Computed values

Calculations on Ti2Co (I4/mcm) with PBEsol yield a volume of 14.3 Å³ per atom. When Ti2Co (Fd-3m) is measured, the volume is 12.70 Å³/atom (diffraction).
Calculations on Sr<sub>2</sub>AuP (Fm-3m) with PBEsol yield a volume of 25.5 Å³ per atom.
Calculations on Cs<sub>2</sub>H<sub>2</sub>FCl<sub>3</sub> (Fmm2) (under uniaxial strain of -1.2% in the [100] direction) with LDA yield a volume of 24.9 Å³ per atom.
With MACE-MPA-0 (machine-learned potential), we obtain for SrCaCdAsSb (Cmc2<sub>1</sub>) a volume of 29.5 Å³ per atom.
Calculations on Sc<sub>3</sub>CoAl<sub>3</sub>Ge<sub>2</sub> (P-62m) with r2SCAN yield a volume of 16.8 Å³ per atom.
With PET-MAD-S 1.6 (machine-learned potential), we obtain for TlZnF3 (Pm-3m) a volume of 14.0 Å³ per atom.
With PBEsol, we obtain for Y<sub>4</sub>ZnAl (P4/mmm) a volume of 25.6 Å³ per atom.
Calculations on Ni6Zn2N (Fm-3m) with r2SCAN yield a volume of 10.5 Å³ per atom.
Calculations on Al<sub>4</sub>P<sub>3</sub>As (I-42m) (under uniaxial strain of +1.2% in the [001] direction) with PET-OMat-S (machine-learned potential) yield a volume of 21.6 Å³ per atom.
Calculations on SrLaO4 (Cm) with SOGGA yield a volume of 15.7 Å³ per atom.
With optB88-vdW, we obtain for YRhAuIn (Pmmm) a volume of 20.1 Å³ per atom.
With PBEsol, we obtain for Ga<sub>5</sub>In<sub>3</sub>Sb<sub>8</sub> (P3m1) a volume of 30.8 Å³ per atom.